First-principles data

The (100) surface of tetragonal CsO2 in I4/mmm (8.9 Å film) was studied in DFT (r2SCAN), where its electron work function equals 3.71 eV.

the (100) orthorhombic nickel germanide surface (5.3 Å film) was studied in DFT (PBEsol), where its electron work function equals 4.53 eV.

Within DFT (LDA), a sheet of 1T-TaS2 in P-3m1 (5 layers) is found to have an electron work function of 5.32 eV. When TaS2 (P-3m1) is measured, the work function is 5.2 eV.

Within r2SCAN+rVV10, the (010) WMoGeSi₃ surface in #38 (6.8 Å film) is found to have an electron work function of 4.36 eV.

The (110) surface of Nb2Mo3 in I4/mmm (9.0 Å film) was studied in DFT (r2SCAN), where its electron work function equals 4.44 eV.

the (010) MoPt2-type VPt₂ surface (9.6 Å film) was studied in DFT (r2SCAN), where its electron work function equals 4.80 eV.

Within DFT (PBEsol), the (111) L12 FePd₃ surface (4.4 Å film) is found to have an electron work function of 5.14 eV.

The (110) surface of Nb (niobium) (11.5 Å film) was studied in DFT (PBE), where its electron work function equals 4.62 eV. Experiment gives it a work function of 4.63 eV ((110) face).